Simulation summary

Compound; Space group; System; measured; Method; Result
MgO (magnesium oxide); -; -; a = 4.2 Å (periclase, fully sintered), density 3.5 g/cm³ (theoretical density); DFT (PBEsol); "lattice constant a 4.210 Å; density 3.588 g/cm³; mean distance to the nearest neighbour 2.105 Å"
V₄Nb; R3̄m, No. 166; -; -; PET-MAD-S 1.6 (machine-learned potential); lowest optical phonon at the zone centre (negative if imaginary) 161.5 cm⁻¹
Au₆AgPd; Cmmm, No. 65; lattice parameters set to Au₆LiAg values; -; HSE12; density of states within about 0.2 eV of the Fermi level 0.248 states/eV per atom
InGaP2; P3m1; -2.25% uniaxial strain along [1-100]; -; PET-OMAD-S (machine-learned potential); "energy relative to the unstrained cell 3.327 meV/atom; uniaxial stress, positive in tension -2.070 GPa"
BeZn₃SeTe₂S; Pmm2, No. 25; -; -; r2SCAN meta-GGA; "mean electronic relative permittivity 6.726; long-wavelength refractive index (mean over directions) 2.593"
Ga₂AlNP₂; I4̄m2, No. 119; -3.6% biaxial strain parallel to (001); -; r2SCAN meta-GGA; "energy relative to the unstrained cell 25.55 meV/atom; mean in-plane stress, positive in tension -6.884 GPa"
Tl₂ICl; Amm2, No. 38; +0.5% biaxial strain parallel to (001); -; DFT-LDA; "energy relative to the unstrained cell 0.290 meV/atom; mean in-plane stress, positive in tension 0.278 GPa"
InGa₃As₂P₂; Amm2, No. 38; -; -; PET-MAD-S 1.6 (machine-learned potential); highest zone-centre vibration of the computed cell 337.9 cm⁻¹
CsHF₂ (cesium bifluoride); R3̄m, No. 166; -; -; DFT (PBEsol); "elastic constant C33 25.15 GPa; elastic constant C44 1.01 GPa; Poisson's ratio (Hill average) 0.428"
SnSi₅C₆; P31m, No. 157; -; -; HSE06 hybrid DFT; theoretical band gap 3.32 eV
Sr₃Fe₂O₅; Immm, No. 71; -; ordered moment 2.76 μB (for Fe, at 1.4 K, by neutron diffraction, on a powder); HSE06 hybrid DFT; largest spin moment on one atom 3.556 μB
Ba2CdCaSe4; P2/m; on the lattice of Ba2SrCaSe4; -; r2SCAN meta-GGA; "mean electronic relative permittivity 5.819; long-wavelength refractive index (mean over directions) 2.412"